First-principles data

At the PET-OMat-S (machine-learned potential) level, Ge5Si7 (P3m1) (remark: without LO-TO splitting) shows an ω_max(Γ) of 477 1/cm.
In experiments on unstrained MgSiN2 (wurtzite-derived orthorhombic, Pna21), the highest zone-centre phonon is 1026 cm⁻¹ (powder, Raman). According to RPBE, magnesium silicon nitride (MgSiN₂) (P3m1) (+1% biaxial strain in the (0001) plane) (remark: without LO-TO splitting) has an ω_max(Γ) of 1005 1/cm.
According to GGA-PBEsol, Pt₂ThSi₂ (P4/nmm) (-1% biaxial strain in the (001) plane) (remark: without LO-TO splitting) has an ω_max(Γ) of 384 1/cm.
At the DFT-LDA level, α-tantalum hemicarbide (+2.4% biaxial strain in the (0001) plane) (remark: without LO-TO splitting) shows an ω_max(Γ) of 650 1/cm.
As measured, ZnGeAs2 (I-42d) has a highest zone-centre phonon of 276 cm⁻¹ (room-temperature micro-Raman). According to r²SCAN, chalcopyrite ZnGeAs2 (I-42d) (remark: without LO-TO splitting) has an ω_max(Γ) of 275 1/cm.
According to SevenNet-l3i5 (machine-learned potential), TiCd₂O₄ (Pbam) (remark: without LO-TO splitting) has an ω_max(Γ) of 620 1/cm.
At the GGA-PBE level, TiLa₂CaO₆ (R3̄) (remark: without LO-TO splitting) shows an ω_max(Γ) of 654 1/cm.
At the GGA-PBE level, Mg₂BaP₂ (P3̄m1) (remark: without LO-TO splitting) shows an ω_max(Γ) of 300 1/cm.
At the GGA-PBEsol level, Zr₃GeO₈ (Cmmm) (remark: without LO-TO splitting) shows an ω_max(Γ) of 777 1/cm.
According to GGA-PBE, Hg₃S₂Se (P3m1) (remark: without LO-TO splitting) has an ω_max(Γ) of 253 1/cm.
According to SevenNet-l3i5 (machine-learned potential), ordered Hg₀.₅Zn₀.₅S (P3m1) (+3% uniaxial strain along [11-20], other dimensions held) (remark: without LO-TO splitting) has an ω_max(Γ) of 296 1/cm.
According to GFN1-xTB (tight binding), Al5PAs3Sb (R3m) (remark: without LO-TO splitting) has an ω_max(Γ) of 409 1/cm.
At the GGA-PBE level, HfTaC₂ (P4/mmm) (remark: without LO-TO splitting) shows an ω_max(Γ) of 628 1/cm.
At the GGA-PBE level, NbLi₂SbO₆ (R3̄) (remark: without LO-TO splitting) shows an ω_max(Γ) of 804 1/cm.
According to GGA-PBE, RuTiPb₂O₆ (P4/mmm) (remark: without LO-TO splitting) has an ω_max(Γ) of 645 1/cm.
At the SevenNet-0 (machine-learned potential) level, NiPdGeSi (Pm) (remark: without LO-TO splitting) shows an ω_max(Γ) of 334 1/cm.